Calculated properties

Within MACE-MPA-0 (machine-learned potential), rhombohedral ordered Hg0.2Zn0.8S (space group R3m, rhombohedral) (-1% axial strain in the [1-100] direction) is found to have a volume of 21.4 Å³/atom.
Within optB88-vdW, wurtzite SnC (space group P63mc, hexagonal) is found to have a volume of 16.8 Å³/atom.
Within DFT (PBEsol), monoclinic AgCuIn (space group Cm, monoclinic) (+1% isotropic strain within the (001) plane) is found to have a volume of 16.5 Å³/atom.
trigonal PtAs2 (space group P-3m1, trigonal) was studied in r2SCAN+D3(BJ), where its volume equals 18.2 Å³/atom. Measurements on PtAs2 (Pa-3) find a volume of 17.70 Å³/atom (diffraction).
Mg2NF (space group P-3m1) was studied in DFT (r2SCAN), where its volume equals 11.6 Å³/atom. In experiments on Mg2NF (I41/amd), the volume is 11.00 Å³/atom (diffraction).
Cr8PdGe2Sb4 (space group I-42m) was studied in DFT (PBE), where its volume equals 15.7 Å³/atom.
Within GFN1-xTB (tight binding), trigonal MoSSe (space group P-3m1, trigonal) (P-3m1-ordered, unlike-pair fraction 10%) (remark: doubtful: it relaxed to a cell whose proportions differ from the given one's by over 8%) is found to have a volume of 19.1 Å³/atom.
Within DFT (r2SCAN), orthorhombic AgMg2GaS4 (space group Pmn21, orthorhombic) is found to have a volume of 22.1 Å³/atom.
Th2S3-type Ti2O3 (space group Pnma, orthorhombic) (+3% isotropic strain within the (001) plane) was studied in GFN1-xTB (tight binding), where its volume equals 9.1 Å³/atom. In experiments on unstrained Ti2O3 (R-3c), the volume is 10.44 Å³/atom (diffraction).
Within MACE-MPA-0+D3(BJ) (machine-learned potential), P-AuBr is found to have a volume of 27.5 Å³/atom. Experimentally, it has a volume of 28.02 Å³/atom (diffraction).
orthorhombic Ag3In3Sn2 (space group Pmm2, orthorhombic) (at 1 gigapascals) was studied in DFT (PBE), where its volume equals 23.5 Å³/atom.
monoclinic Ti2ZrMoS8 (space group C2/m, monoclinic) was studied in GFN1-xTB (tight binding), where its volume equals 19.9 Å³/atom.
monoclinic BiNbSe4 (space group Cm, monoclinic) was studied in PET-OMat-S (machine-learned potential), where its volume equals 29.0 Å³/atom.
Within DFT (r2SCAN), trigonal ordered Sn0.75Si1.25GeC (space group P3m1, trigonal) (at 2.5 gigapascals) is found to have a volume of 17.3 Å³/atom.
tetragonal ordered InP0.5As0.5 (space group P-4m2, tetragonal) (-0.8% isotropic strain within the (110) plane) was studied in PET-MAD-S 1.6+D3(BJ) (machine-learned potential), where its volume equals 26.5 Å³/atom.
Within PET-OMAD-S (machine-learned potential), TiSn3S4Se4 (space group Cm) (+3% uniaxial strain along [100]) is found to have a volume of 24.1 Å³/atom.
rhombohedral ScInO3 (space group R3c, rhombohedral) (-1.5% isotropic strain within the (10-10) plane) was studied in DFT (PBEsol), where its volume equals 12.0 Å³/atom.
rhombohedral LiCoOS (space group R3m, rhombohedral) (at 8 gigapascals) was studied in DFT (PBE), where its volume equals 10.6 Å³/atom.
Within PET-OMat-S (machine-learned potential), hexagonal TiMoN2 (space group P-6m2, hexagonal) (at 4 gigapascals) is found to have a volume of 9.7 Å³/atom.
orthorhombic Fe2PSe5 (space group Imma, orthorhombic) was studied in DFT (PBEsol), where its volume equals 22.0 Å³/atom.
monoclinic InGa5N6 (space group Cm, monoclinic) (+1.5% isotropic strain within the (001) plane) was studied in DFT (PBEsol), where its volume equals 12.2 Å³/atom.
Within DFT (PBEsol), Na3MnCPO7 (space group P21/m) (-0.8% uniaxial strain along [010]) is found to have a volume of 11.9 Å³/atom. In experiments on unstrained Na3MnCPO7 (P21/m), the volume is 12.01 Å³/atom (300 K, diffraction).
Within DFT (PBE), cubic Zn2PbO4 (space group Fd-3m, cubic) is found to have a volume of 12.6 Å³/atom.
trigonal SnPtSe4 (space group P-3m1, trigonal) was studied in rVV10, where its volume equals 24.2 Å³/atom.
rhombohedral ordered Ge1.5Si1.5N4 (space group R3, rhombohedral) was studied in PET-OMat-S (machine-learned potential), where its volume equals 10.7 Å³/atom.
CuAu-I ordered In0.5Ga0.5As was studied in DFT (r2SCAN), where its volume equals 25.5 Å³/atom.
trigonal PbZrN2 (space group P3m1, trigonal) was studied in r2SCAN+rVV10, where its volume equals 19.9 Å³/atom.
Within DFT-LDA, rock-salt ZrN (space group Fm-3m) (-1% biaxial strain in the (001) plane) is found to have a volume of 11.4 Å³/atom. When unstrained ZrN (Fm-3m) is measured, the volume is 11.99 Å³/atom (diffraction).
Within EAM (force field), Fe4PtNi3 (space group C2/m) (+1% biaxial strain in the (001) plane) is found to have a volume of 11.5 Å³/atom.
orthorhombic Na2HOI (space group Pnma, orthorhombic) was studied in DFT (PBEsol), where its volume equals 24.0 Å³/atom.
Within DFT (PBEsol), rock salt NaBr (space group Fm-3m, cubic) is found to have a volume of 26.1 Å³/atom. Measurements on it find a volume of 26.64 Å³/atom (diffraction).
Within rSCAN, tausonite (SrTiO3) (at 10 gigapascals) is found to have a volume of 11.4 Å³/atom. When SrTiO3 (Pm-3m) at ambient pressure is measured, the volume is 11.91 Å³/atom (diffraction).